Calculated properties

Ag$_3$Sn (Fm-3m)
functional: r2SCAN-L
volume per atom: 19 Å³ per atom
measured: Ag3Sn (Pmmn): volume 18.49 Å³/atom (diffraction)

CuRuSrZn (R3m)
functional: DFT-LDA
DOS within ~0.2 eV of E$_F$: 0.502 states/eV per atom